DFT results

Compound & Symmetry & System & measured & Theory & Calculated band gap [eV] \\
\hline
In2SeS & R3m & - & - & LDA & 0.36 \\
WMoS2Se2 & - & atomically thin sheet, +0.75% equibiaxial in-plane strain & - & HSE06@PBE & 2.06 \\
calcium difluoride (CaF2) & Pmc21 & - & CaF2 (Fm-3m): band gap 11.8 eV & PBE0@PBE & 9.57 \\
Pb2HfRuO6 & I4/m & under biaxial strain of +2.4% in the (110) plane, other dimensions fixed & - & PBE & 0.00 \\